According to GFN1-xTB (tight binding), rock-salt InN [Fm-3m] (at 6 GPa) (remark: without LO-TO splitting) has a highest-frequency Γ mode without LO–TO splitting of 280 cm^-1. In the lab, InN (F-43m) shows a highest zone-centre phonon of 457 cm⁻¹ (film, Raman scattering).
At the LDA level, Sr2TiMnO6 [P4/mmm] (-1% uniaxial strain along [100]) (remark: not the ground state) shows a volume of 11.0 Å³/atom.
At the EAM (force field) level, orthorhombic Al₅Ni [Amm2] (remark: doubtful: it relaxed to a cell whose proportions differ from the given one's by over 8%; without LO-TO splitting) shows a highest-frequency Γ mode without LO–TO splitting of 289 cm^-1.
According to PBE, trigonal cadmium germanium nitride [P3m1] has a bulk modulus B0 of 112 GPa.
According to revPBE+D3(BJ), Cu2ZnSnS4 [I-42m] (-0.8% uniaxial strain along [001]) has an energy difference ΔE with respect to the unstrained lattice of 0.174 meV atom⁻¹ and a uniaxial stress σ (positive in tension) of -0.355 GPa.
According to PBE+D3(BJ), monoclinic NbSe₂Br₂ [C2/m] (+1.2% (001) biaxial strain) (remark: doubtful) has an average electronic part of the relative permittivity of 7.308 and a long-wavelength index of refraction (isotropic average) of 2.703.
According to PW91, tetragonal FeZnO₂ [P4/mmm] has a DOS(EF) of 0.671 states/eV per atom, a Fermi-surface average of vF of 1.949 10⁵ m/s, a spin polarization near EF of -95.53 % and a max. atomic spin moment ms of 3.605 Bohr magnetons.
According to PBEsol, orthorhombic InMn₂B₂ [Cmmm] ([001]–[100] shear strain: +5.4%) has an average distance from each atom to its closest neighbor of 2.041 Å and a shortest In–neighbor distance in the first coordination shell of 2.620 Å.
At the r²SCAN level, MnO [R-3m] (-1% biaxial strain in the (0001) plane) shows an electron effective mass of 0.33 m0.
According to MACE-MPA-0 (machine-learned potential), tetragonal Sn₃Pb₂BaO₉ [P4/mmm] has a volume of 14.2 Å³/atom.
At the PBEsol level, rhombohedral ordered Al₁.₅Ga₀.₅O₃ [R3̄] (+1% (0001) biaxial strain) shows a lattice strain perpendicular to the (0001) planes of -0.563 %.
According to PBEsol, monoclinic ordered Cd₀.₇₅Zn₀.₂₅S [Cm] (under uniaxial strain of -1.2% in the [100] direction) has a volume of 23.1 Å³/atom.
At the PBE+U level, tetragonal Ni₂Na₄Cs₂O₅ [P4₂/mnm] shows a net spin moment of 0.00 Bohr magnetons per atom.
According to r²SCAN, orthorhombic Nb₃Ag₂S₆Te [Amm2] (+1.5% (001) biaxial strain) has a longest Ag–neighbour distance in the first coordination sphere of 2.609 Å and a lattice strain perpendicular to the (001) planes of -0.848 %.
According to SevenNet-0 (machine-learned potential), tetragonal Sn₂LaKO₆ [P4/mmm] (remark: without LO-TO splitting) has a highest-frequency Γ mode without LO–TO splitting of 716 cm^-1.
According to PBEsol, CoAl4 [I4/m] (-0.8% uniaxial strain along [001]) has a volume of 13.8 Å³/atom.
According to HSEsol, trigonal ordered GaP₀.₅As₀.₅ [P3m1] has a calculated Eg of 1.82 eV. Experiment gives GaP0.5As0.5 (alloy, F-43m) a band gap of 2.05 eV.
According to WC, a sheet of SnO (remark: doubtful: it relaxed to a cell whose proportions differ from the given one's by over 8%) has an electron affinity of 3.06 eV.
According to r²SCAN, Mg2Zn2S3Se [P1] (Cm order with 50% unlike pairs) has an a-axis length of 3.953 Å, a lattice parameter b of 6.849 Å, a lattice parameter c of 6.848 Å, a mass per unit volume of 3.368 g cm⁻³ and an average distance from each atom to its closest neighbor of 2.375 Å.
According to SevenNet-0 (machine-learned potential), HfZrO4 [P-4m2] (+2.4% uniaxial strain along [001], other dimensions held) has an energy difference ΔE with respect to the unstrained lattice of 4.206 meV atom⁻¹ and a uniaxial stress σ (positive in tension) of 4.670 GPa.
At the r²SCAN level, monoclinic Ti₃ZrSi₃Ge [Pm] (+1.2% (001) biaxial strain) shows a longest Zr–neighbour distance in the first coordination sphere of 2.941 Å and a lattice strain perpendicular to the (001) planes of -0.995 %.
According to PBEsol, cubic manganese orthosilicate [Fd3̄m] (remark: not the ground state) has a mass per unit volume of 4.622 g cm⁻³, an average distance from each atom to its closest neighbor of 1.812 Å, an a-axis length of 8.342 Å and a mean bond length between the Mn site and its 6 nearest neighbours of 2.167 Å. In the lab, Mn2SiO4 (tephroite, Pnma) shows a density of 4.1 g/cm³.
According to revTPSS, tetragonal TiZr₂N₃ [I4/mmm] has a density of electronic states g(E) within roughly 0.2 eV on either side of the Fermi level of 0.375 states/eV per atom.
According to MS2, SnGe [Fmmm] (+1.5% shear strain between [010] and [100]) has a density of electronic states g(E) within roughly 0.2 eV on either side of the Fermi level of 0.364 states/eV per atom, an energy difference ΔE with respect to the unstrained lattice of 0.519 meV atom⁻¹ and a shear component of the stress tensor of 0.493 GPa.